At the LDA level, ordered Ga$_{0.5}$Al$_{0.5}$P (P3m1) (on the lattice of GaAlAs2) (remark: without LO-TO splitting) shows a top zone-centre optical mode of 386 1/cm.

According to MACE-MPA-0 (machine-learned potential), ordered Cr$_{2}$Ga$_{0.5}$Al$_{0.5}$B$_{2}$ (Cmmm) (remark: without LO-TO splitting) has a top zone-centre optical mode of 898 1/cm.

According to PET-MAD-S 1.6 (machine-learned potential), rock-salt AgF (Fm$\bar{3}$m) (-2.4% uniaxial strain along [001]) (remark: without LO-TO splitting) has a top zone-centre optical mode of 242 1/cm. When unstrained AgF (Fm-3m) is measured, the zone-centre TO phonon is 176 cm⁻¹ (low temperature).

According to PBEsol, the sodium silver oxide NaAgO (F$\bar{4}$3m) (-1% biaxial strain in the (001) plane) (remark: without LO-TO splitting) has a top zone-centre optical mode of 255 1/cm.

According to PET-OMat-S (machine-learned potential), the Cu-Ni-Sn compound Cu$_{2}$NiSn (Pm) (remark: without LO-TO splitting) has a top zone-centre optical mode of 228 1/cm.

According to PBE, an atomically thin sheet of Bi$_{2}$STe$_{2}$ (remark: without LO-TO splitting) has a top zone-centre optical mode of 207 1/cm.

According to MACE-MPA-0+D3(BJ) (machine-learned potential), Cu3NbO4 (P-43m) (remark: without LO-TO splitting) has a top zone-centre optical mode of 690 1/cm.

According to MACE-MPA-0 (machine-learned potential), CaCN2 (R-3m) (remark: without LO-TO splitting) has a top zone-centre optical mode of 2050 1/cm. Experimentally, it has a highest zone-centre phonon of 2031 cm⁻¹ (powder, IR absorption).